Q: What does revM11 give for monoclinic ordered K0.5Na0.5TlI2 [P2/m]?
A: The calculated smallest direct gap is 7.684 eV.

Q: What does HSE06 give for orthorhombic PtAg5 [Cmmm] (constrained to the Rh5Pt lattice)?
A: The electronic density of states near the Fermi level (within about 0.2 eV) is 0.187 states/eV per atom.

Q: What does Tersoff (force field) give for tetragonal ordered Ge0.75Si0.25 [P-4m2] (at 2 gigapascals)?
A: The cell volume per atom is 21.4 Å^3/atom.

Task: estimate the r2SCAN result for tetragonal Zn3Ni2Rh [P4/mmm].
Answer: min. optical phonon freq. at Γ (imag. as negative) 118.3 cm-1

Task: estimate the HSE06 result for tetragonal GaMnV [I4mm] (uniaxial strain ε = -0.75% along [001]) (remark: without LO-TO splitting).
Answer: maximum zone-center phonon frequency (no LO-TO splitting) 400 cm-1

Q: What does r2SCAN give for Ba2Lu2O5 [P4/mmm] (at 8 GPa)?
A: The cell parameter a is 4.244 Å, the c is 8.006 Å, the theoretical density is 8.113 g cm⁻³, the mean nearest-neighbour distance is 2.259 Å, the shortest bond length from Ba to its first coordination sphere is 2.716 Å and the largest Ba–ligand distance in the first coordination shell is 3.136 Å.

Q: What does PET-OMat-S (machine-learned potential) give for B3P2Sb [P3m1] (-0.75% biaxial strain in the (0001) plane)?
A: The strain-induced change in total energy is 1.579 meV atom⁻¹ and the average in-plane normal stress (+ tensile, − compressive) is -2.455 GPa.

Q: What does r2SCAN give for InGa3Al2N6 [P-4m2]?
A: The conduction-band effective mass is 0.23 m₀.

Task: estimate the r2SCAN result for 9R-BaRuO3 [R-3m].
Answer: cell volume per atom 13.7 Å^3/atom
As measured, BaRuO3 (R-3m) has a volume of 13.78 Å³/atom (diffraction).

Q: What does PBEsol give for Sr6As3I2Cl [C2/m]?
A: The longitudinal wave speed c_L in a polycrystal is 3.507 km/s, the transverse sound velocity v_t of the polycrystalline aggregate is 2.024 km/s and the elastic Debye temperature θ_D is 208.0 K.

Q: What does r2SCAN+D4 give for orthorhombic B2NP [Pmn21]?
A: The conduction-band effective mass is 0.62 m₀.

Q: What does vdW-DF3-opt1 give for tetragonal AlZnY2 [P4/mmm]?
A: The cell volume per atom is 22.3 Å^3/atom.

Task: estimate the PET-MAD-S 1.6 (machine-learned potential) result for orthorhombic ordered Mg0.5Zn0.5O [Cmmm] (under biaxial strain of +0.5% in the (001) plane).
Answer: strain-induced change in total energy 0.268 meV atom⁻¹ and average in-plane normal stress (+ tensile, − compressive) 0.688 GPa

Task: estimate the HSE06 result for SrMg2InSn [I4mm].
Answer: calculated VBM–CBM gap 0.00 eV

Q: What does LAK give for cubic ZnRhTi2 [Fm-3m] (constrained to the Sc2RhZn lattice)?
A: The electronic density of states near the Fermi level (within about 0.2 eV) is 1.171 states/eV per atom and the ⟨v_F⟩ is 2.275 10⁵ m/s.

Q: What does r2SCAN give for orthorhombic Al3B2P5 [Imm2]?
A: The cell volume per atom is 16.7 Å^3/atom.